Simulation summary

With DFT (LDA), we obtain for an In5GaAs6(010) slab (Cm) (film thickness 19.5 Å) (remark: doubtful: it includes the strain energy of another functional's geometry) a specific surface energy of 0.66 J m⁻². Calculations on an aluminum-for-ruthenium substitution in RuIrO4 (P-421m) (sublattice concentration 1/4) with TPSS (remark: doubtful: it includes the strain energy of another functional's geometry) yield a ΔE_sub of -4.80 eV. With DFT-PBEsol, we obtain for Mg2PCl (P-6m2) (remark: doubtful) an orientationally averaged electronic relative permittivity εr,∞ of 5.302 and an orientationally averaged refractive index in the long-wavelength limit of 2.303. With rSCAN, we obtain for a neutral boron-on-phosphorus antisite in wurtzite boron phosphide (P63mc) (P-rich environment, 36 atoms per supercell) (remark: doubtful: it includes the strain energy of another functional's geometry) an energy of formation of 4.47 eV. Calculations on a neutral tin-on-germanium antisite (site 2 of 4) in ordered Sn0.2Ge0.8 (C2/m) (30-atom host supercell) with WC yield a density of electronic states g(E) within roughly 0.4 eV on either side of the Fermi level of 0.052 states/eV per atom. With DFT-HSE06, we obtain for the (001) face of zirconium germanate (ZrGeO4) (I41/a) (film thickness 10.5 Å) an ionisation energy of 8.73 eV. With PBE0@PBE, we obtain for a GaTaC2(11-20) slab (R3m) (film thickness 8.6 Å) a calculated bandgap energy of 1.98 eV. With DFT-PBEsol, we obtain for NaLaHfZrO6 (Cm) (remark: doubtful: the cell and its end members may not have kept one structure) a mixing energy relative to NaLaZr2O6 and NaLaHf2O6 in the Imm2 structure of 0.076 meV atom⁻¹. Experiment gives bulk GeP (C2/m) a band gap of 0.9 eV. Calculations on a nanosheet of germanium phosphide (GeP) (C2/m) (2-layer-thick film) with HSE06@PBE yield a calculated bandgap energy of 1.21 eV. With DFT (LDA), we obtain for a CaHfSi2(010) slab (Amm2) (film thickness 8.0 Å) an electron work function of 3.84 eV. With DFT-PBEsol, we obtain for a neutral selenium-on-palladium antisite in PtPdSe2S2 (P21/c) (relative to the pure elements, supercell of 24 atoms) (remark: doubtful: it includes the strain energy of another functional's geometry) an energy of formation of 1.55 eV. Measurements on Ge (Fd-3m) find a volume of 22.63 Å³/atom (298 K, diffraction). With DFT-PBE, we obtain for R8 germanium a volume of 21.6 A^3/atom.